DFT results

Within PBEsol, W5Ge (space group Cmmm) (on the lattice of V5Ge) is found to have a D(E) averaged from about 0.2 eV below to about 0.2 eV above EF of 0.596 states/eV per atom.

CdO (space group Fm3̄m, #225) ((001) in-plane biaxial strain of +1%) was studied in HSE06 (remark: doubtful), where its calculated energy gap equals 0.80 eV. Measurements on unstrained CdO (Fm-3m) find an optical gap of 2.3 eV.

Sr₂RuS₄ (space group I4/mmm, #139) (pressure: 2 GPa) was studied in SCAN+rVV10, where its V/N equals 22.0 Å³ per atom.

Within PBEsol, MnFe₅CoNi (space group Immm, #71) ((001) in-plane biaxial strain of +1.5%) (remark: doubtful) is found to have a strain energy of 3.408 meV per atom.

Pt₂AgAuGa₄ (space group Pm, #6) was studied in LDA, where its D(E) averaged from about 0.2 eV below to about 0.2 eV above EF equals 0.271 states/eV per atom.

Within HSEsol, Co₆Mg₃Al₂Si (space group Immm, #71) (pressure: 3 GPa) is found to have a calculated energy gap of 0.00 eV.

Within rev-vdW-DF2, Hf₂VTe₆ (space group C2/m, #12) is found to have a D(E) averaged from about 0.2 eV below to about 0.2 eV above EF of 0.579 states/eV per atom, a spin polarization P close to the Fermi level of 60.47 % and a maximum spin magnetic moment on a single atom of 1.491 μB.

Pd2PTe3 (space group P-3m1) (on the lattice of Pd2AsTe3) was studied in PBEsol, where its average nearest-neighbor distance equals 2.591 Å and its average distance from the P site to its 3 nearest neighbors equals 2.492 Å.

ZnNbF₆ (space group Fm3̄m, #225) was studied in PET-MAD-S 1.6 (machine-learned potential), where its incompressibility equals 88 GPa.

Within CHGNet 0.3.0 (machine-learned potential), Gd2S3-type Y₂O₃ (pressure: 7.5 GPa) is found to have a V/N of 12.5 Å³ per atom. When Y2O3 (Ia-3) at ambient pressure is measured, the volume is 14.87 Å³/atom (diffraction).

Y₂W (space group I4/mmm, #139) (pressure: 8 GPa) was studied in HSE03, where its calculated energy gap equals 0.00 eV.

GeSi4C5 (space group P3m1) was studied in r2SCAN, where its transverse elastic wave velocity in the polycrystal equals 7.100 km/s and its elastic-constant Debye temperature TD equals 1057 K.

Nb₃Au₂ (space group I4/mmm, #139) (+3% strain along [001], no Poisson relaxation) was studied in WC, where its D(E) averaged from about 0.2 eV below to about 0.2 eV above EF equals 0.734 states/eV per atom.

V₄CrCN₄ (space group I4mm, #107) (in the unit cell of Ti₄CrCN₄) was studied in PBEsol (remark: doubtful), where its average nearest-neighbor distance equals 2.038 Å and its average distance from the V site to its 6 nearest neighbors equals 2.104 Å.

Within HSE06, Ba₂Ca₂Zn₂AsPBi₂ (space group Cm, #8) (pressure: 3 GPa) is found to have a lattice parameter a of 17.95 Å, a b-axis length of 4.414 Å, a c of 7.009 Å, a mass density of 6.038 g/cm3, an average nearest-neighbor distance of 2.832 Å and a shortest bond length from Bi to its first coordination sphere of 2.737 Å.

Within HSE06, cubic K2TeBr6 (space group Fm-3m) (-3% uniaxial strain along [001]) is found to have a V/N of 35.5 Å³ per atom. In the lab, unstrained K2TeBr6 (Fm-3m) shows a volume of 34.47 Å³/atom (diffraction).

Ag₂CdCl₄ (space group C2/m, #12) was studied in PBEsol, where its calculated energy gap equals 1.68 eV.

BaZnO₂ (space group P3₁21, #152) (+2% strain along [0001], no Poisson relaxation) was studied in WC, where its me* equals 0.35 m₀.

Cd4Zn2S3Te3 (space group P3m1) was studied in Stillinger-Weber (force field), where its V/N equals 27.4 Å³ per atom.

Within optB88-vdW, BaSrSn₂Se₄ (space group P2/m, #10) is found to have a V/N of 31.3 Å³ per atom.

Ag₂PbSnO₄ (space group P6̄m2, #187) (pressure: 6 GPa) was studied in r2SCAN, where its lattice parameter a equals 3.864 Å, its c equals 9.798 Å, its mass density equals 7.939 g/cm3, its average nearest-neighbor distance equals 2.134 Å, its shortest bond length from Sn to its first coordination sphere equals 1.936 Å and its largest Sn–ligand distance in the first coordination shell equals 1.936 Å.

V₂Ta₃Nb₂C₇ (space group R3m, #160) (+2.4% strain applied along the [0001] axis) was studied in PBEsol, where its V/N equals 10.5 Å³ per atom.

PtNi2Ge4 (space group R-3m) was studied in PBEsol, where its heat of formation equals -0.35 eV/atom.

Sr2Os4GeP3 (space group Amm2) (on the lattice of Sr2Fe4GeP3) was studied in r2SCAN, where its D(E) averaged from about 0.2 eV below to about 0.2 eV above EF equals 0.392 states/eV per atom.

VF₄ (space group P2₁/c, #14) (AFM stacking of FM (001) layers) was studied in r2SCAN+D3(BJ) (remark: doubtful), where its lattice parameter a equals 5.206 Å and its b-axis length equals 4.969 Å.

Within SCAN0, PdGa₂F₈ (space group C2/m, #12) (pressure: 1 GPa) is found to have a calculated energy gap of 3.97 eV.

Within r2SCAN, NiIn₅ (space group I4/mcm, #140) ((001) in-plane biaxial strain of +0.75%) is found to have a lattice parameter a of 7.074 Å, a c of 10.75 Å, a mass density of 7.812 g/cm3, an average nearest-neighbor distance of 2.836 Å, a shortest bond length from Ni to its first coordination sphere of 2.688 Å and a largest Ni–ligand distance in the first coordination shell of 2.910 Å.

Within r2SCAN+D3(BJ), HfPtS₄ (space group P1, #1) is found to have a me* of 0.79 m₀.

MnPd₂Co (space group I4/mmm, #139) was studied in SevenNet-l3i5 (machine-learned potential), where its Voigt–Reuss–Hill shear modulus equals 62.55 GPa, its VRH Young's modulus equals 159.2 GPa, its elastic stiffness c11 equals 150.9 GPa, its elastic stiffness c12 equals 81.98 GPa, its elastic stiffness c13 equals 93.39 GPa and its elastic stiffness c33 equals 239.5 GPa.

Within rVV10, TaNbSSe₃ (space group P3̄m1, #164) (pressure: 8 GPa) is found to have a calculated energy gap of 0.00 eV.

Rh₂Al₃ (space group P3̄m1, #164) was studied in LAK, where its D(E) averaged from about 0.2 eV below to about 0.2 eV above EF equals 0.549 states/eV per atom.

Within HSE06, NaCP (space group Cm, #8) (pressure: 0.5 GPa) (remark: doubtful) is found to have a hole conductivity effective mass (directional harmonic mean) of 1.700 m₀.